First-principles data

Crystal	Symmetry	System	Functional	Remark	Result	lab value
Sn(PF6)F	No. 1	holes	r²SCAN with spin–orbit coupling	The holes are so heavy that they may hop rather than move in bands, which the calculation assumes	maximum power factor per unit relaxation time (PF/τ) at room temperature 6.4 ×10¹⁰ W/(m K² s); maximum power factor per unit relaxation time (PF/τ) at 600 K 7.7 ×10¹⁰ W/(m K² s); maximum power factor per unit relaxation time (PF/τ) at 900 K 9.0 ×10¹⁰ W/(m K² s)	-
AgPdCrO4	No. 74	for T = 600 K	r²SCAN+U	-	κph 3.4 W/mK; κ_lat without phonon-isotope scattering 3.4 W/mK; phonon thermal conductivity κph in grains of size 100 nm 2.8 W/mK; lattice contribution to the thermal diffusivity 1.0 mm²/s; constant-volume volumetric heat capacity ρc_v 3.24 MJ/(m³ K); mode-heat-capacity-weighted average anharmonic linewidth as a percentage of frequency 2.6	-
monoclinic Y2MoO6	-	for T = 600 K	DFT-r2SCAN	-	heat-carrier mean free path (median) 7.6 nm; median velocity of the phonons responsible for heat conduction 2.9 km/s; median phonon lifetime (heat-carrying modes) 2.4 ps	-
wolframite InTaO4	P2/c	-	DFT-r2SCAN	without LO-TO splitting	maximum zone-center phonon frequency (no LO-TO splitting) 821 1/cm	highest zone-centre phonon 829 cm⁻¹ (powder, Raman scattering)